DFT results

Compound & Space group & Case & Functional & Remark & Result & experiment \\
\hline
ordered Hf0.6Zr0.4N & I4/mmm & applied [100]–[001] shear of +6.75% & PBEsol & - & calculated E_gap 0.00 eV & - \\
Sn2SeTe3 & P3m1 & - & optB88-vdW & - & ΔH_f -0.06 eV per atom & - \\
cadmium telluride & - & -1% (001) biaxial strain & r²SCAN & - & atomic volume 34.7 Å^3/atom & unstrained CdTe (F-43m): volume 34.01 Å³/atom (diffraction) \\
TiNbSi4 & Pmma & -4.5% (001) biaxial strain, out-of-plane dimension fixed & r²SCAN & - & DOS within ~0.4 eV of E_F 0.299 states/eV per atom; E_strained − E_unstrained 92.28 meV atom⁻¹; mean in-plane stress σ_∥ (positive = tensile) -24.85 GPa & - \\
Pt3S2Se4 & P-3m1 & - & PBE+D3(BJ) & doubtful & DOS within ~0.2 eV of E_F 0.178 states/eV per atom & - \\
MgSnO2 & P3m1 & - & HSE06@PBE & - & calculated lowest direct bandgap 1.687 eV & - \\
ordered GaSe0.25S0.75 & P3m1 & - & PBE+D3(BJ) & without LO-TO splitting & highest Γ-point phonon frequency 350 cm-1 & - \\
Hf4AuCuAl6 & C2/m & - & PBEsol & - & calculated E_gap 0.00 eV & - \\
WZrSSe3 & P3m1 & - & GFN1-xTB (tight binding) & doubtful: it relaxed to a cell whose proportions differ from the given one's by over 8% & VRH shear modulus G 21.02 GPa; VRH Young's modulus 55.49 GPa; elastic tensor component C11 130.5 GPa; elastic tensor component C12 46.66 GPa; elastic tensor component C13 16.22 GPa & - \\
W2MoO9 & Cmmm & +2% uniaxial deformation along [100] & PBE & - & atomic volume 15.6 Å^3/atom & - \\
L10 PdZn & P4/mmm & +1% uniaxial deformation along [100] & PBEsol & - & DOS within ~0.2 eV of E_F 0.220 states/eV per atom; average v_F 10.56 10⁵ m/s; E_strained − E_unstrained 0.701 meV atom⁻¹; uniaxial stress (tension positive) 1.561 GPa & - \\
ordered MoS0.75Te1.25 & Pm & - & r2SCAN+D3(BJ) & - & crystal density 6.539 g/cm3; mean nearest-neighbour distance 2.567 Å; unit-cell parameter a 6.034 Å; length of lattice vector b 3.343 Å; lattice constant c 14.13 Å; β (conventional cell) 95.15 degrees & - \\
InNaS & P4/mmm & - & SevenNet-0 (machine-learned potential) & - & VRH shear modulus G 9.05 GPa; VRH Young's modulus 23.10 GPa; elastic tensor component C11 30.56 GPa; elastic tensor component C12 17.14 GPa; elastic tensor component C13 -2.77 GPa; elastic tensor component C33 73.41 GPa & - \\
Ga2AlP3 & P3m1 & +2% uniaxial strain along [0001], other dimensions held & PBE0@PBE & - & calculated E_gap 2.85 eV & - \\
In3AsSb2 & Cm & Imm2 ordering & mBJ & - & calculated E_gap 0.00 eV & - \\
In6AlSb5As2 & R3m & - & PBEsol & - & atomic volume 32.0 Å^3/atom & - \\
ordered Mg0.2Cd0.8O & R3m & - & PBE & - & ΔH_f -1.28 eV per atom & - \\
BiAlO3 & P63/mmc & - & RPBE & - & calculated lowest direct bandgap 1.653 eV & - \\
silicon diselenide & P21/c & - & PBE+D3(BJ) & - & atomic volume 25.7 Å^3/atom & SiSe2 (Ibam): volume 28.28 Å³/atom (diffraction) \\
ordered Ba0.8Sr0.2ZrO3 & Cmmm & - & rigid-ion Morse (force field) & - & bulk modulus B_0 180 GPa & - \\
brookite titanium dioxide & Pbca & -3% (001) biaxial strain & PBE & - & distance from titanium to the furthest atom in its first coordination sphere 2.091 Å; strain perpendicular to the (001) plane 3.035 % & - \\
TiTaW & Imma & -1.2% uniaxial deformation along [001] & PBEsol & - & distance from tantalum to the furthest atom in its first coordination sphere 3.208 Å; mean transverse normal strain 0.427 % & - \\
strontium hydride chloride & P63/mmc & - & r²SCAN & - & lowest zone-centre optic mode frequency (negative when imaginary) 83.87 cm-1 & - \\
In2MoO6 & P42/mnm & - & PBE & - & atomic volume 12.7 Å^3/atom & - \\
ordered Sn0.5Si0.5S2 & C2 & - & RPBE & doubtful & harmonic average of the effective mass of holes over crystal directions 1.550 m_0 & - \\
hcp zinc & - & +0.75% (11-20) biaxial strain & SevenNet-l3i5 (machine-learned potential) & - & atomic volume 15.6 Å^3/atom & unstrained Zn (P63/mmc): volume 15.21 Å³/atom (diffraction) \\
2H-silicon carbide & P63mc & - & PBEsol & - & atomic volume 10.4 Å^3/atom & volume 10.34 Å³/atom (diffraction) \\
ZrWSn2S8 & C2/m & - & MACE-MPA-0 (machine-learned potential) & without LO-TO splitting & highest Γ-point phonon frequency 315 cm-1 & - \\
SiC3 & P-6m2 & - & PBE+D3(BJ) & - & calculated E_gap 0.00 eV & - \\
Nb3MoS8 & Pmm2 & -1% uniaxial deformation along [001] & GFN1-xTB (tight binding) & doubtful: it relaxed to a cell whose proportions differ from the given one's by over 8% & DOS within ~0.4 eV of E_F 0.713 states/eV per atom; E_strained − E_unstrained 0.544 meV atom⁻¹; uniaxial stress (tension positive) -1.011 GPa & - \\
Li4CaCdGe2 & R-3m & - & SevenNet-0 (machine-learned potential) & - & ΔH_f -0.36 eV per atom & - \\
VMoSe3S & P3m1 & at 1 GPa & PBE+D3(BJ) & - & DOS(E_F) 0.244 states/eV per atom; near-E_F spin polarization -27.72 %; largest local spin magnetic moment μ_spin 0.733 Bohr magnetons & - \\